First-principles data

r²SCAN predicts that the yttrium sulfide Y2S3 (space group #15) has a cell volume per atom of 25.9 Å^3/atom. Measurements on Y2S3 (P21/m) find a volume of 23.57 Å³/atom (293 K, diffraction).
GGA-PBEsol predicts that CsRbV2N4 (space group F-43m) has a cell volume per atom of 17.6 Å^3/atom.
r²SCAN gives the strontium palladium arsenide SrPdAs (space group #194) a cell volume per atom of 23.7 Å^3/atom.
GGA-PBEsol predicts that ordered MgSe0.4Te0.6 (space group #119) (+0.8% uniaxial strain along [001]) has a cell volume per atom of 30.3 Å^3/atom.